Simulation summary

With vdW-DF3-opt1, we obtain for RbBrF2 [R-3m] (-2.25% biaxial strain in the (0001) plane, other dimensions held) a minimum optical phonon frequency ω_min at the Γ point (imaginary modes negative) of 79.44 cm⁻¹.
Calculations on CrB-type ScSi [Cmcm] (at 5 GPa) with DFT-PBEsol yield a minimum optical phonon frequency ω_min at the Γ point (imaginary modes negative) of 196.5 cm⁻¹.
Calculations on GaTi5 [Cmmm, orthorhombic] with HISS yield a minimum optical phonon frequency ω_min at the Γ point (imaginary modes negative) of 165.6 cm⁻¹.
With DFT-PBEsol, we obtain for α-Si3N4 [P31c] (+4.5% biaxial strain in the (11-20) plane) a minimum optical phonon frequency ω_min at the Γ point (imaginary modes negative) of 199.7 cm⁻¹, an ε∞ (isotropic average) of 4.480 and a polarization-averaged long-wavelength refractive index of 2.117. When unstrained Si3N4 (P63/m) is measured, the electronic permittivity is 4. When unstrained Si3N4 (α, P31c) is measured, the refractive index is 2.1 (single crystal).
Calculations on Mo3V3Ge2Si [P-62m, hexagonal] with SevenNet-0 (machine-learned potential) yield a minimum optical phonon frequency ω_min at the Γ point (imaginary modes negative) of 57.59 cm⁻¹.
With DFT-HSE06, we obtain for PbPdF6 [R-3, rhombohedral] (remark: doubtful: it relaxed to a cell whose proportions differ from the given one's by over 8%) a minimum optical phonon frequency ω_min at the Γ point (imaginary modes negative) of 60.78 cm⁻¹.
Calculations on AsF3 [Pna21] (at 1.5 GPa) with HSE06+D3(BJ) yield a minimum optical phonon frequency ω_min at the Γ point (imaginary modes negative) of 21.91 cm⁻¹.
Calculations on AlFe4VSi2 [R-3m, rhombohedral] (biaxial ε∥ = -0.75%, (10-10) plane) with SevenNet-l3i5 (machine-learned potential) yield a minimum optical phonon frequency ω_min at the Γ point (imaginary modes negative) of 136.2 cm⁻¹.
Calculations on Ga2In2AsSbP2 [Pm, monoclinic] (at 2 gigapascals) with DFT-HSE06 yield a minimum optical phonon frequency ω_min at the Γ point (imaginary modes negative) of 46.71 cm⁻¹.
Calculations on NiCoAl [Cmcm] with DFT-HSE06 (remark: doubtful) yield a minimum optical phonon frequency ω_min at the Γ point (imaginary modes negative) of 97.85 cm⁻¹.
With DFT-r2SCAN, we obtain for Si [Ia-3] (remark: metallic, and in good metals electrons carry most of the heat; the lattice part leaves out scattering by electrons, so may be too high) a minimum optical phonon frequency ω_min at the Γ point (imaginary modes negative) of 174.4 cm⁻¹, an average lattice thermal conductivity at room temperature of 37.41 W/m·K and a mean κ_lat of the monoisotopic crystal at room temperature of 38.68 W/m·K. In experiments on it, the thermal conductivity is 20 W/(m K) (polycrystal, 300 K, measured total).
Calculations on V3TaHf2N6 [R32, rhombohedral] with DFT-PBEsol yield a minimum optical phonon frequency ω_min at the Γ point (imaginary modes negative) of 141.3 cm⁻¹, a ρph(300 K) in the ab plane of 75.66 micro-ohm cm, a 300 K lattice-scattering resistivity along c of 43.48 micro-ohm cm, a λe-ph of 0.541 and a mean free path le of conduction electrons at room temperature of 3.233 nm.
With DFT-PBEsol, we obtain for Ge5SSe2Te2 [R-3m, rhombohedral] a minimum optical phonon frequency ω_min at the Γ point (imaginary modes negative) of -97.96 cm⁻¹.
Calculations on ZnTi3C [Pm-3m, cubic] with DFT-r2SCAN yield a minimum optical phonon frequency ω_min at the Γ point (imaginary modes negative) of 163.4 cm⁻¹.
With rVV10, we obtain for H2ScBr5 [P1, triclinic] a minimum optical phonon frequency ω_min at the Γ point (imaginary modes negative) of 49.42 cm⁻¹.
With DFT-r2SCAN, we obtain for ZnCd3S4 [I-42m] a minimum optical phonon frequency ω_min at the Γ point (imaginary modes negative) of 59.04 cm⁻¹, an ε∞ (isotropic average) of 5.509 and a polarization-averaged long-wavelength refractive index of 2.347.